First-principles data

A Si atom occupying an Al lattice site (4-fold site) in theta-alumina [C2/m, monoclinic] (25% Si doping) was studied in DFT (PBEsol), where its a-axis lattice constant equals 11.82 Å, its lattice parameter b equals 2.868 Å, its lattice parameter c equals 5.875 Å, its avg. dopant–NN distance (4 neighbors) equals 1.751 Å and its lattice volume change on a per-atom basis equals -0.298 %.
GeSi8Sn3 [Cm, monoclinic] was studied in DFT (PBEsol), where its a-axis lattice constant equals 15.00 Å, its lattice parameter b equals 4.028 Å, its lattice parameter c equals 9.678 Å, its volumetric mass density equals 3.859 g/cm^3, its average nearest-neighbor distance ⟨dNN⟩ equals 2.420 Å and its cell angle beta (conventional cell) equals 106.0 deg.
SSeTa [P3m1, trigonal] was studied in PBE+D3(BJ), where its a-axis lattice constant equals 3.362 Å and its lattice parameter c equals 24.66 Å.
Within DFT (PBE), a Pb atom occupying an Al lattice site in α-sodium aluminate [R-3m, rhombohedral] (1 in every 7, with +1.2% equibiaxial strain parallel to (0001) in the ordered crystal's frame) is found to have an a-axis lattice constant of 2.935 Å, a lattice parameter c of 16.45 Å, an avg. dopant–NN distance (6 neighbors) of 2.250 Å and a lattice volume change on a per-atom basis of 2.338 %.
When Cu3TeS3Cl (R3m) is measured, a = 7.35, c = 10.387 Å (diffraction). Within DFT (r2SCAN), Cu3TeS3Cl [R3m] is found to have an a-axis lattice constant of 7.337 Å and a lattice parameter c of 10.29 Å.
C3GeSi4 [I-42m, tetragonal] was studied in DFT (PBE), where its a-axis lattice constant equals 4.707 Å and its lattice parameter c equals 9.278 Å.
Within PBE+D3(BJ), SnPtSe4 [P2/m] is found to have an a-axis lattice constant of 5.345 Å, a lattice parameter b of 3.820 Å, a lattice parameter c of 6.583 Å, a volumetric mass density of 7.779 g/cm^3, an average nearest-neighbor distance ⟨dNN⟩ of 2.567 Å and a cell angle beta (conventional cell) of 90.93 deg.
Within DFT (PBE), CdZn2S3 [I-4m2] is found to have an a-axis lattice constant of 3.949 Å, a lattice parameter c of 16.96 Å, a volumetric mass density of 4.261 g/cm^3, an average nearest-neighbor distance ⟨dNN⟩ of 2.401 Å and a separation of the closest pair of atoms of 2.372 Å.
the indium aluminum antimonide In2AlSb3 [I-4m2, tetragonal] was studied in DFT (PBE), where its a-axis lattice constant equals 4.585 Å and its lattice parameter c equals 19.61 Å.
Within DFT (PBE), Bi2InGaO6 [R3] is found to have an a-axis lattice constant of 5.725 Å and a lattice parameter c of 15.03 Å.
MoS2Te2W [P3m1, trigonal] was studied in rev-vdW-DF2, where its a-axis lattice constant equals 3.348 Å and its lattice parameter c equals 13.10 Å.
Within DFT-LDA, Mn substituting for Ir in A15 V3Ir [Pm-3n] (1 in 8) is found to have an a-axis lattice constant of 4.683 Å, an avg. dopant–NN distance (12 neighbors) of 2.574 Å and a lattice volume change on a per-atom basis of -0.942 %.